Within HSE06, V2MnRu2Ir (I4/mmm) (remark: not the ground state) is found to have a theoretical band gap of 0.0 eV.
intermetallic Pd₄AuCu (P4/mmm) was studied in r2SCAN, where its density of states within about 0.2 eV of the Fermi level equals 1.223 states/eV per atom, its Drude plasma energy (mean over directions) equals 5.853 eV, its Drude plasma energy (in the basal plane) equals 6.070 eV, its Drude plasma energy (along c) equals 5.391 eV, its resistivity times mean free path, ρλ (mean over directions) equals 7.796 10⁻¹⁶ Ω m² and its resistivity times mean free path, ρλ (in the basal plane) equals 7.139 10⁻¹⁶ Ω m².
HfAlC₂ (hafnium aluminum carbide) (P4/mmm) (-2.4% uniaxial strain along [001]) was studied in PET-MAD-S 1.6 (machine-learned potential), where its lowest optical phonon at the zone centre (negative if imaginary) equals 230.9 cm⁻¹.
Zr2Al (Amm2) was studied in WC, where its density of states within about 0.4 eV of the Fermi level equals 0.842 states/eV per atom.
SrHN (Cmcm) was studied in optB88-vdW, where its volume equals 15 Å³ per atom.
Within PET-OMAD-S (machine-learned potential), NbMoB₂ (niobium molybdenum boride) (Amm2) is found to have a volume of 11 Å³ per atom.
AgCdCuS₄Si (I-4) was studied in PBEsol, where its elastic Debye temperature equals 282.3 K.
Within r2SCAN, AsBaCa₂P (P4mm) is found to have a lowest optical phonon at the zone centre (negative if imaginary) of 35.85 cm⁻¹.
AlB₂P₃ (P3m1) (at 10 GPa) was studied in r2SCAN, where its volume equals 13 Å³ per atom.
Experimentally, Li2PbF6 (P-31m) has a = 5.011 Å (293 K, powder X-ray diffraction). Within r2SCAN, lithium hexafluoroplumbate(IV) (Li₂PbF₆) (P-31m) is found to have a lattice constant a of 5.001 Å, a lattice constant c of 4.667 Å, a density of 5.505 g/cm³ and a mean distance to the nearest neighbour of 2.006 Å.
Within TASK, ordered In₀.₂₅Al₀.₇₅P₀.₂₅As₀.₇₅ (Pmm2) (-1% uniaxial strain along [010]) is found to have a theoretical smallest direct gap of 2.263 eV.
CuSTe₂ (Cm) was studied in PET-MAD-S 1.6 (machine-learned potential), where its formation energy equals 0.0 eV per atom.